First-principles data

Fe2B2O5 in P-1 by r2SCANh -> lattice constant a 3.255 angstrom, unit-cell parameter b 6.109 angstrom, lattice parameter c 9.317 angstrom, angle between the b and c axes 104.16 degrees, angle between the a and c axes 90.53 degrees, interaxial angle gamma 91.75 degrees [expt.: a = 3.239, b = 6.168, c = 9.387 Å (single crystal, single-crystal X-ray diffraction, on the paper's own axes)]
USi2 in I41/amd by HSE06+D3 -> lattice constant a 3.868 angstrom, lattice parameter c 14.328 angstrom [expt.: a = 3.98 Å (X-ray diffraction)]